DFT results

formula  space group  case  method  remark  result  observed
BeSe  P63/mmc  -  r2SCAN+rVV10  -  shear modulus μ 24 GPa; Young's modulus E 67 GPa  -
TlZn2AuTe4  I-42m, tetragonal  (100) facet  DFT (r2SCAN)  perhaps lowered by a distortion  surface energy γ 0.25 J m⁻²  -
Nb2O3F3  F-43m, cubic  -  DFT (r2SCAN)  -  formation enthalpy -3.04 eV/atom  -
Na2Ta3S6  R32, rhombohedral  -  anisotropic Eliashberg theory in r2SCAN  -  anisotropic Migdal–Eliashberg critical temperature Tc calculated with r²SCAN 1.1 K  -
NdZn2GaGe  I4mm, tetragonal  -  DFT (r2SCAN)  -  density 7.34 g/cm³; DOS at the Fermi level 0.314 per eV per atom  -
MgAl4Ti5N10  P3m1, trigonal  -  isotropic Eliashberg theory in PBEsol  -  Tc (isotropic Migdal–Eliashberg) 14.3 K  -
Na5LiAl2F12  R3  -  DFT (r2SCAN)  -  high-frequency dielectric constant 1.85; lowest optical phonon frequency at Γ 65 cm-1; highest optical phonon frequency for q → 0 including the nonanalytic term 688 cm-1; average frequency of the IR-active modes 103 cm-1  -
TiTaO4  P21/c, monoclinic  double counting: following, bands: r2scan, kelvin: 600, wavelength: 5000  r2SCAN+DMFT at 600 K with no U on the anions  -  5000 nm optical reflectivity within DMFT 19 %; optical absorption coefficient α at λ = 5000 nm (DMFT) 0.0 per μm; photon energy at which an insulator's DMFT absorption coefficient reaches 5 μm⁻¹ 1.5 eV; fraction of incident solar energy absorbed by the 200 nm insulating layer in DMFT 59 %  -
BiGeSe3  R3m, rhombohedral  -  r2SCAN+rVV10  -  bulk modulus B 39 GPa  -
Li2MgSc4Si8O24  C2/m, monoclinic  -  DFT-PBEsol  -  shear modulus μ 51 GPa; Young's modulus E 126 GPa  -
ordered Mg0.8Zn0.2Ti3N4  P4/m, tetragonal  -  DFT (r2SCAN)  -  average volume per atom 9.5 Å3/atom  -
BiVO4  P21/c, monoclinic  -  DFT (r2SCAN)  -  average volume per atom 12.4 Å3/atom  BiVO4 (Pbcn): volume = 13.44 Å³/atom (diffraction)
SrAl4  I4/mmm, tetragonal  -  DFT (r2SCAN)  -  magnetic moment per atom 0.00 μ_B/atom  -
Cu4ZnSn  F-43m, cubic  -  DFT (r2SCAN)  -  formation enthalpy 0.03 eV/atom  -
ZrMo2O8  P-3m1, trigonal  (0001) facet  DFT (r2SCAN)  -  IP 9.19 eV  -
AuCu3-type YSn3  -  (221) facet  DFT (r2SCAN)  -  work function φ 3.85 eV  -